First-principles data

EAM (force field) gives Zr2Ag [I4/mmm] (+1.5% biaxial strain in the (001) plane) (remark: doubtful: it relaxed to a cell whose proportions differ from the given one's by over 8%) a V/N of 21.4 Å3/atom. Experiment gives unstrained Zr2Ag (I4/mmm) a volume of 21.08 Å³/atom (diffraction). DFT-PBEsol predicts that ZnHg3S4 [P-43m] has a V/N of 23.7 Å3/atom. DFT-PBE gives Hf2VN3 [I4/mmm] (remark: doubtful) a V/N of 11.0 Å3/atom. GW (G₀W₀@PBE) gives cubic InP [F-43m] (+2.4% uniaxial strain along [111], other dimensions held) a theoretical lowest direct bandgap of 0.944 eV. Measurements on unstrained InP (cubic (-43m), F-43m) find a band gap of 1.35 eV.